Computed values

monoclinic copper chromium oxide (CuCrO$_{3}$) [Cc, #9]; PBE+U; magnetic moment: 0.60 μB per atom
LiLaF4 [P-6m2]; SevenNet-0 (machine-learned potential); cell volume per atom: 12.7 Å³/atom
hexagonal boron arsenide [P6$_{3}$/mmc, #194], ε$_{biax}$ = +3% in the (0001) plane; rev-vdW-DF2; cell volume per atom: 19.3 Å³/atom [experiment: unstrained BAs (F-43m): volume = 13.63 Å³/atom (diffraction)]
wurtzite BP [P63mc], +1% biaxial strain in the (0001) plane; HSE06@PBE; theoretical electronic band gap: 1.90 eV [experiment: unstrained BP (adamantine, F-43m): band gap = 2.0 eV (300 K)]
trigonal titanium dichloride [P-3m1, #164]; r²SCAN+rVV10; electronic density of states near the Fermi level (within about 0.2 eV): 0.440 states/eV per atom; mean Fermi velocity ⟨v$_{F}$⟩: 3.437 10⁵ m/s; near-E$_{F}$ spin polarization: 69.21 %; largest single-site spin moment (m$_{max}$): 1.413 Bohr magnetons
tetragonal ordered InAs$_{0.5}$P$_{0.5}$ [P-4m2, #115], ε$_{biax}$ = -2.4% in the (001) plane; DFT-r2SCAN; cell volume per atom: 26.5 Å³/atom
trigonal GaInPSb [P3m1, #156], ε$_{biax}$ = -1% in the (0001) plane; DFT-PBE (remark: without LO-TO splitting); highest-frequency Γ mode without LO–TO splitting: 296 cm-1
monoclinic Ge$_{2}$Sb$_{2}$Se$_{2}$Te$_{3}$ [Cm, #8], +1% [100] uniaxial strain; DFT-r2SCAN; elastic strain energy: 0.316 meV atom⁻¹; uniaxial stress (tension positive): 0.396 GPa
Ge₂SSeTe₂ [C2/m]; DFT-PBE; cell volume per atom: 26.5 Å³/atom
rhombohedral GaInSSe [R3m, #160]; GW (G0W0 from PBE); theoretical smallest valence-to-conduction band gap at the same k-point: 1.577 eV
monoclinic hafnium(IV) fluoride [P2/c, #13]; PBE+D3(BJ) (remark: doubtful); conventional unit-cell parameter β: 115.1 °
orthorhombic Mn-Fe-Ni compound MnFe$_{2}$Ni$_{3}$ [Pmma, #51], +0.75% [001] uniaxial strain; DFT-PBE; cell volume per atom: 11.4 Å³/atom